Simulation summary

Experimentally, Nb2O5 (phase not stated) has a density of 4.55 g/cm³. Within r2SCAN meta-GGA, niobia (Nb2O5) (space group I4/mmm) is found to have a ρ of 3.347 g/cm³, a mean nearest-neighbour distance of 1.908 Å, a lattice constant a of 5.240 Å, a c of 9.605 Å and a Nb-site bond length averaged over the 5 nearest neighbours of 1.915 Å.
dhcp palladium was studied in LAK, where its density of states N(E) averaged over approximately EF ± 0.2 eV equals 2.270 states/eV per atom and its Fermi-surface average of vF equals 2.099 10⁵ m/s.
Within DFT-LDA, ordered HfGa0.5Al0.5 (space group Cmmm) (biaxially strained by +2% in the (010) plane, cell otherwise fixed) is found to have a density of states N(E) averaged over approximately EF ± 0.2 eV of 0.719 states/eV per atom, an E_strained − E_unstrained of 11.54 meV/atom and a half-trace of the in-plane stress tensor (compression negative) of 5.241 GPa.
When unstrained AlN (P63mc) is measured, the volume is 10.43 Å³/atom (diffraction). aluminium nitride (AlN) (space group F-43m) (uniaxial [001] strain of +2%) was studied in MEAM (force field), where its volume per atom equals 10.4 A^3/atom.
Within SCAN, CdIn2O6Sn (space group P-6m2) (remark: doubtful: it includes the strain energy of another functional's geometry) is found to have a ΔEf of -1.52 eV/atom.
In the lab, unstrained BaTiO3 (P4mm) shows a volume of 12.86 Å³/atom (diffraction). tetragonal barium titanium oxide (space group P4mm) (ε_biax = -1.5% in the (100) plane) was studied in DFT (PBEsol), where its volume per atom equals 12.4 A^3/atom.
As measured, KNbO3 (orthorhombic, Amm2) has a density of 4.617 g/cm³. rhombohedral potassium metaniobate (initial space group Cc) was studied in DFT (PBE), where its ρ equals 4.459 g/cm³, its mean nearest-neighbour distance equals 2.071 Å, its lattice constant a equals 5.735 Å, its c equals 7.060 Å and its closest interatomic contact involving niobium equals 1.893 Å.
BaSrTi2O6 (space group Fm-3m) (-0.75% biaxial strain in the (001) plane) was studied in rigid-ion Morse (force field), where its volume per atom equals 12.4 A^3/atom.
Within optB88-vdW, MoNbW (space group Fmm2) (ε_biax = +2.4% in the (001) plane) is found to have a density of states N(E) averaged over approximately EF ± 0.2 eV of 0.509 states/eV per atom and a Fermi-surface average of vF of 7.852 10⁵ m/s.
Pb4SnTe5 (space group C2/m) (+0.5% biaxial strain in the (100) plane) was studied in DFT (PBEsol) (remark: doubtful), where its mh* (harmonic average over directions) equals 0.088 m₀.
AgAl3Cu (space group P2/m) was studied in DFT (PBEsol), where its shortest center-to-vertex distance in the Al coordination polyhedron equals 2.509 Å and its longest Al–neighbour distance in the first coordination sphere equals 3.009 Å.
Within revPBE, CCrHf (space group P3m1) is found to have a density of states N(E) averaged over approximately EF ± 0.2 eV of 0.899 states/eV per atom, a Fermi-surface average of vF of 2.193 10⁵ m/s, a near-EF spin polarization of -25.72 % and a maximum atom-resolved spin moment of 1.075 μB.
Within DFT (PBEsol), K3Re2OBr10 (space group I4/mmm) is found to have a ΔEf of -1.08 eV/atom.
A sheet of PtSSe (in-plane strain: +2%, biaxial) was studied in PW91 (remark: doubtful), where its EA equals 4.95 eV.
Nb2PdSi4Zr (space group Pm) was studied in rev-vdW-DF2, where its volume per atom equals 16.2 A^3/atom.
Within PET-MAD-S 1.6 (machine-learned potential), ScSi2V (space group Pmc21) (uniaxial [001] strain of +3%) is found to have a volume per atom of 15.5 A^3/atom.